Calculated properties

Formula & Symmetry & System & Functional & Remark & Result & expt. \\
\hline
TiGe2 & Cmcm & - & PBE & - & average volume per atom 16.4 Å³ per atom & TiGe2 (Fddd): volume = 15.97 Å³/atom (diffraction) \\
Cu₃Co₃Sb₂ & P4mm, No. 99 & - & LDA & doubtful & formation energy 0.07 eV/atom & - \\
HgCd₄Se₅ & P6₃mc, No. 186 & - & GLLB-SC & - & calculated direct gap Eg,dir 0.755 eV & - \\
IrRu & P6̄m2, No. 187 & - & MACE-MPA-0 (machine-learned potential) & - & energy difference ΔE with respect to the P4/mmm phase -13.98 meV atom⁻¹ & - \\
dicobalt silicide & P6₃/mmc, No. 194 & - & SevenNet-0 (machine-learned potential) & - & average volume per atom 10.6 Å³ per atom & Co2Si (Pnma): volume = 10.89 Å³/atom (diffraction) \\
FeCo & Pmm2, No. 25 & (001) biaxial strain, ε = -2% & PBEsol & - & maximum first-shell Co–neighbour separation r_max 2.445 Å; lattice strain Δd/d0 of the (001) planes 1.435 % & - \\
In₃AlP₃Bi & Amm2, No. 38 & - & PET-OMat-S (machine-learned potential) & doubtful: it relaxed to a cell whose proportions differ from the given one's by over 8% & lowest zone-center optical phonon frequency (negative if imaginary) -87.40 cm⁻¹ & - \\
SnGe₂O₆ & C2/c, No. 15 & (001) biaxial strain, ε = -0.5% & LDA & - & calculated direct gap Eg,dir 2.316 eV & - \\
Ti₅Hf₂N₇ & C2/m, No. 12 & C2/m-type order, 48% pairs of dissimilar atoms & r2SCAN+rVV10 & - & average DOS within approximately ±0.4 eV of the Fermi level 0.416 states/eV per atom & - \\
PbGeSSe & Pm & - & rev-vdW-DF2 & - & ρ_calc 6.364 g cm⁻³; avg. NN distance rNN 2.735 Å; a-axis length 4.314 Å; b-axis length 4.072 Å; unit-cell parameter c 11.64 Å; angle between the a and c axes of the conventional cell 94.25 degrees & - \\
Hf₅Sr & P2/m, No. 10 & ε_[010] = +1.5%, uniaxial & PBEsol & - & average DOS within approximately ±0.2 eV of the Fermi level 1.231 states/eV per atom; strain energy 1.886 meV atom⁻¹; applied uniaxial stress (σ > 0 for tension) 1.692 GPa & - \\
Ir₃Pt₂CoFe₂ & Pmm2, No. 25 & - & r2SCAN & - & calculated energy band gap 0.00 eV & - \\
NbScTe₃ & R3̄, No. 148 & - & WC & - & average DOS within approximately ±0.2 eV of the Fermi level 0.640 states/eV per atom & - \\
fluorite-type SiO2 & Fm-3m & - & HSE06@PBE & - & calculated direct gap Eg,dir 3.639 eV & SiO2 (P42/mnm): optical gap = 8.75 eV (single crystal, 290 K, optical absorption threshold) \\
GeSi₃ & Cm, No. 8 & - & GFN1-xTB (tight binding) & - & calculated direct gap Eg,dir 0.463 eV & - \\
BiSbS3 & - & sheet, +1.5% biaxial strain in its plane & PBEsol+D3(BJ) & doubtful & ionization potential 6.05 eV & - \\
MoWO₆ & P2₁/m, No. 11 & (001) biaxial strain, ε = -2% & rVV10 & - & maximum first-shell Mo–neighbour separation r_max 2.059 Å; lattice strain Δd/d0 of the (001) planes 3.347 % & - \\
sulphur & P3₁21, No. 152 & - & GW (G0W0 from PBE) & - & calculated energy band gap 2.90 eV & S (orthorhombic, Fddd): band gap = 2.6 eV \\
normal spinel magnesium indate & - & - & LDA & without LO-TO splitting & top zone-centre optical mode 588 cm⁻¹ & - \\
PbScAsBr₂ & P6̄m2, No. 187 & - & WC & - & calculated energy band gap 0.96 eV & - \\
Ti2CoCu & P4/mmm & - & LDA & - & average DOS within approximately ±0.2 eV of the Fermi level 1.317 states/eV per atom; average Fermi velocity 2.415 10⁵ m/s & - \\
hafnium zirconate & P2₁/c, No. 14 & - & PBEsol & - & calculated direct gap Eg,dir 3.733 eV & - \\
CdZnSn2O6 & R3 & - & LDA & - & conduction-band effective mass 0.15 m₀ & - \\
TiSi₂O₆ & C2, No. 5 & (001) biaxial strain, ε = +1.5% & PBE & - & strain energy 1.460 meV atom⁻¹; half-trace of the in-plane stress tensor (compression negative) 1.030 GPa & - \\
Mn₂OTe & Pmm2, No. 25 & - & PBEsol & - & average volume per atom 17.0 Å³ per atom & - \\
NaCs₅Se₃ & P6̄2m, No. 189 & - & PET-OMAD-S (machine-learned potential) & - & bulk modulus B 11 GPa & - \\
SnRuCa₂O₆ & I4/m, No. 87 & fixed Sr₂RuSnO₆ cell & PBE & - & average DOS within approximately ±0.2 eV of the Fermi level 0.422 states/eV per atom; spin polarization near the Fermi level -99.81 %; maximum spin magnetic moment on a single atom 1.503 μ_B & - \\
Sn₃Mg₄SiAs₈ & P3m1, No. 156 & - & PET-OMat-S (machine-learned potential) & without LO-TO splitting & top zone-centre optical mode 388 cm⁻¹ & - \\
InCuLa₄O₈ & C2/m, No. 12 & - & SevenNet-0 (machine-learned potential) & without LO-TO splitting & top zone-centre optical mode 548 cm⁻¹ & - \\
CoFeB₂ & P2₁/m, No. 11 & (100) biaxial strain, ε = -3% & PBEsol & - & average volume per atom 7.4 Å³ per atom & - \\
cinnabar mercuric telluride & - & (0001) biaxial strain, ε = +1% & PBEsol & - & lowest zone-center optical phonon frequency (negative if imaginary) 34.77 cm⁻¹ & - \\
Ge₇C & P3m1, No. 156 & - & PBE & - & average volume per atom 21.1 Å³ per atom & - \\